Calculated properties

| Formula | Symmetry | System | Theory | Remark | Result | measured |
|---|---|---|---|---|---|---|
| CuAgAsO3 | Pc | - | r2SCAN meta-GGA | - | electron effective mass 2.01 m_e | - |
| Ti3Co7 | C2/m | under 2.5 GPa | r2SCAN meta-GGA | - | longest distance from Ti to its first shell of neighbours 2.820 Å; change in volume -1.088 % | - |
| HfWCSi | R3m | - | DFT (PBEsol) | - | volume 14.0 Å³/atom | - |
| NiAs-type IrSn | - | ε_biax = -0.75% in the (11-20) plane | DFT (PBEsol) | - | density of states within about 0.2 eV of the Fermi level 0.400 states/eV per atom; mean Fermi velocity 7.655 10⁵ m/s; energy relative to the unstrained cell 1.903 meV/atom; mean in-plane stress, positive in tension -1.808 GPa | - |
| ordered Hg0.25Zn0.75S0.25Se0.75 | Cm | ε_biax = +1.2% in the (001) plane | r2SCAN meta-GGA | - | hole mass (harmonic mean over directions) 0.261 m_e; energy relative to the unstrained cell 1.653 meV/atom; mean in-plane stress, positive in tension 1.042 GPa | - |
| ordered Cs0.5Rb0.5Ag3Se2 | Cm | - | r2SCAN meta-GGA | - | formation energy -0.53 eV/atom | - |
| β-digallium triselenide | - | +1% uniaxial strain parallel to [001] | r2SCAN meta-GGA | - | lattice constant a 6.732 Å; lattice constant b 11.77 Å; lattice constant c 6.757 Å; density 4.944 g/cm³; mean distance to the nearest neighbour 2.387 Å; shortest distance from Se to its first shell of neighbours 2.337 Å | Ga2Se3 (Cc): a = 6.66 Å (diffraction structure determination, on the paper's own axes) |
| C12H12Se4 | C2/m | under 4.5 GPa | rVV10 | - | volume 9.9 Å³/atom | - |
| Sc2MnAuC | P4/mmm | - | PBEsol+SOC | not the ground state | density of states within about 0.2 eV of the Fermi level 0.918 states/eV per atom; largest orbital moment on one atom, in size 0.028 μB | - |
| Ca4Mg2As2BiSb | Cm | - | PBEsol+D3 | - | hole mass (harmonic mean over directions) 0.373 m_e | - |
| ordered Ga0.2Al0.8Sb0.4As0.6 | I-4m2 | - | SG4 | - | bulk modulus 65 GPa | - |
| Na6AsPS8 | Pm | -1% uniaxial strain along [001] | SG4 | doubtful | hole mass (harmonic mean over directions) 4.708 m_e | - |
| tin(IV) sulfide | - | 2D form, -1.2% in-plane biaxial strain | HSE06@PBE | - | computed band gap 2.41 eV | - |
| Ti3Co3Cu4 | P3m1 | - | EAM (force field) | doubtful: it relaxed to a cell whose proportions differ from the given one's by over 8% | volume 13.6 Å³/atom | - |
| tantalum trioxide | Pm-3m | - | DFT-LDA | - | density of states within about 0.4 eV of the Fermi level 0.700 states/eV per atom | - |
| NbMn8Ni3 | P3m1 | - | N12 | - | magnetic moment 0.02 μB/atom | - |
| La4AgSe7 | C2/m | - | HSE06 hybrid DFT | doubtful: it includes the strain energy of another functional's geometry | formation energy -1.85 eV/atom | - |
| MoRh3Al2 | P4/mmm | - | r²SCAN-L | doubtful: it includes the strain energy of another functional's geometry | formation energy -0.74 eV/atom | - |
| RhCo5 | C2/m | - | DFT (PBEsol) | - | volume 11.0 Å³/atom | - |
| ZnB2GeN4 | I-42m | - | HSE06 hybrid DFT | - | computed band gap 4.30 eV | - |
| hexagonal-diamond Ge | P63/mmc | +4.5% biaxial strain in the (11-20) plane | MS-PBEl | - | mean in-plane stress, positive in tension 5.976 GPa | - |
| MgHg2Zn3Te6 | P3m1 | ε_biax = -1.2% in the (10-10) plane | DFT (PBEsol) | - | volume 30.6 Å³/atom | - |
| Ba2CuH6 | I4/mmm | - | r2SCAN meta-GGA | - | formation energy -0.40 eV/atom | - |
| YScAu2Si2 | P3m1 | under 4 GPa | r2SCAN meta-GGA | - | volume 18.4 Å³/atom | - |
| FePdNi | I4mm | - | EAM (force field) | - | volume 12.6 Å³/atom | - |
| Co3Fe | P6_3/mmc | - | EAM (force field) | - | lowest optical phonon at the zone centre (negative if imaginary) 108.9 cm⁻¹ | - |
| TiMoReTe6 | Cm | - | rev-vdW-DF2 | - | volume 25.8 Å³/atom | - |
| ordered Mg0.8Zn0.2Te | R-3m | - | HSE06 hybrid DFT | - | computed smallest direct gap 0.905 eV | - |
| AgZn5 | F-43m | - | HSE12s | - | density of states within about 0.2 eV of the Fermi level 0.225 states/eV per atom | - |
| MoPt3Si5 | P3m1 | - | AM05 | - | density of states within about 0.2 eV of the Fermi level 0.483 states/eV per atom | - |
| copper niobium sulfide | P-43m | in the unit cell of Cu3VS4 | evGW@r²SCAN | doubtful: the step to a band edge, which was taken from another method's bands, may not hold here | computed band gap 2.81 eV | - |
| ordered Hf0.5Zr0.5Fe2 | P-3m1 | - | SCAN+rVV10 | - | density of states within about 0.4 eV of the Fermi level 0.591 states/eV per atom; spin polarisation near the Fermi level -10.80 %; largest spin moment on one atom 2.497 μB | - |